Compound & Symmetry & Case & measured & Theory & Remark & Result \\
\hline
Ca4Au4BiSb3 & P-43m & - & - & SevenNet-0 (machine-learned potential) & without LO-TO splitting & highest-frequency Γ mode without LO–TO splitting 154 cm⁻¹ \\
rhombohedral ordered Ga0.5Al0.5N & R3m & biaxially strained by +1% in the (0001) plane & - & r2SCAN & - & atomic volume 11.1 Å^3/atom \\
monoclinic MgSbO2F & P21/m & - & - & MS-PBEl & - & hole effective mass (harmonic mean over directions) 1.694 m0 \\
hexagonal ordered Cd0.5Mg0.5O & P63/mmc & - & - & SCAN+rVV10 & - & theoretical electronic band gap 0.00 eV \\
orthorhombic Ta-Au compound Ta4Au & Fmmm & - & - & PBEsol & - & atomic volume 17.4 Å^3/atom \\
orthorhombic magnesium lead sulfide (MgPb4S5) & Immm & - & - & PBEsol & - & formation energy from the elements -0.71 eV per atom \\
trigonal calcium indium chromium fluoride (CaInCrF6) & P312 & - & - & HSE06 & - & net magnetization 0.33 Bohr magnetons per atom \\
2H-WS2 & - & P = 2 GPa & WS2 (2H, P63/mmc) at ambient pressure: band gap 1.3 eV (indirect) & GFN1-xTB (tight binding) & - & theoretical electronic band gap 1.72 eV \\
rhombohedral lithium rhodium telluride (LiRhTe2) & R-3m & - & - & PBEsol & - & formation energy from the elements -0.52 eV per atom \\
Nb4VCN4 & P-6m2 & - & - & PET-OMat-S (machine-learned potential) & - & single-crystal elastic constant C44 169.0 GPa; Hill-averaged Poisson ratio 0.237; speed of sound (longitudinal, polycrystalline) 8.586 km s⁻¹; polycrystalline shear wave velocity 5.040 km s⁻¹; Debye temperature from elastic wave velocities 753.1 K \\
tetragonal Hf-Zr-Rh compound Hf2ZrRh & P4/mmm & - & - & PBEsol & - & density of states N(E) averaged over approximately EF ± 0.2 eV 0.901 states/eV per atom; mean magnitude of the group velocity on the Fermi surface 3.591 10⁵ m/s; modulus of rigidity (Hill average) 55.12 GPa; modulus of elasticity (Hill average) 145.5 GPa; single-crystal elastic constant C11 201.6 GPa; single-crystal elastic constant C12 121.1 GPa \\
monoclinic Zn3SeTe2 & Cc & - & - & Stillinger-Weber (force field) & - & modulus of rigidity (Hill average) 28.35 GPa; modulus of elasticity (Hill average) 74.85 GPa; Hill-averaged Poisson ratio 0.320; speed of sound (longitudinal, polycrystalline) 4.392 km s⁻¹; polycrystalline shear wave velocity 2.260 km s⁻¹; Debye temperature from elastic wave velocities 252.9 K \\
tetragonal LuCoPO & P4/nmm & biaxially strained by +1.5% in the (001) plane & - & PBEsol & without LO-TO splitting & highest-frequency Γ mode without LO–TO splitting 547 cm⁻¹ \\
orthorhombic CaMgSeS & Amm2 & -2.4% uniaxial deformation along [010] & - & r2SCAN & - & strain energy per atom 2.992 meV/atom; uniaxial tensile stress (negative in compression) -1.697 GPa \\
orthorhombic CsHO & Cmc21 & biaxially strained by -3% in the (001) plane & - & r2SCAN & - & first-shell H bond distance (max.) 0.971 Å; perpendicular strain ε⊥ along the (001) normal 3.454 % \\
chalcopyrite-type CuPN2 & - & - & - & r2SCAN+rVV10 & - & atomic volume 9.5 Å^3/atom \\
D019 Fe3Ga & - & - & Fe3Ga (Pm-3m): volume 12.45 Å³/atom (diffraction) & PET-OMat-S (machine-learned potential) & - & atomic volume 12.2 Å^3/atom \\
zinc-blende BeTe & - & - & band gap 2.8 eV (zinc blende, 300 K, indirect, optical reflection) & r2SCAN & - & theoretical electronic band gap 2.38 eV \\
cassiterite (SnO2) & - & shear strain of +3.6% between the [001] and [110] directions & unstrained SnO2 (P42/mnm): highest zone-centre phonon 781 cm⁻¹ (Raman) & PET-MAD-S 1.6+D3(BJ) (machine-learned potential) & without LO-TO splitting & highest-frequency Γ mode without LO–TO splitting 768 cm⁻¹ \\
CaBi2SnO6 & R3 & +1% uniaxial strain along [11-20], other dimensions held & - & HSE06 & - & theoretical electronic band gap 4.33 eV \\
Ag2CdSnS4 & Pm & +4.5% uniaxial strain along [100] & - & PBEsol & - & atomic volume 24.2 Å^3/atom \\
tetragonal yttrium tantalum arsenide (YTaAs) & I4/mmm & - & - & PET-OMAD-S (machine-learned potential) & - & formation energy from the elements -0.87 eV per atom \\
Ba3Sc2ZrS7O2 & C2/m & - & - & r2SCAN & doubtful: the cell and its end members may not have kept one structure & formation energy referenced to the P-3m1 phases of Ba3Sc2ZrO9 and Ba3Sc2ZrS9 -53.18 meV/atom \\
NbSi5C6 & P3m1 & - & - & rSCAN & - & density of states N(E) averaged over approximately EF ± 0.4 eV 0.212 states/eV per atom \\